First-principles data

With HISS, we obtain for Ag3PS4 [Pmn21] (+1% equibiaxial strain in (100)) a computed direct band gap of 2.740 eV. In experiments on unstrained Ag3PS4 (Pmn21), the band gap is 2.43 eV (powder, diffuse reflectance).